Calculated properties

Crystal & Symmetry & Functional & Volume per atom [Å^3/atom] & experimental value \\
\hline
monoclinic SnCuAg$_{2}$ & Pm & MACE-MPA-0 (machine-learned potential) & 17.8 & - \\
PbGeSi4N8 & Pm & PET-MAD-S 1.6 (machine-learned potential) & 11.9 & - \\
orthorhombic CoFeB$_{2}$ & Pmn2$_{1}$ & PBEsol & 7.6 & - \\
tetragonal ZnNi & - & r²SCAN & 11.6 & volume = 12.19 Å³/atom (diffraction) \\